When CuAl (C2/m) is measured, the resistivity is 8.7 μΩ cm (295 K) and the resistivity is 11.4 μΩ cm. With r²SCAN, we obtain for CuAl in Pnma a ρ (I ∥ a) at 300 K of 7.1 micro-ohm cm, an electrical resistivity along the b axis at 300 K of 5.8 micro-ohm cm and a ρ (I ∥ c) at 300 K of 5.8 micro-ohm cm.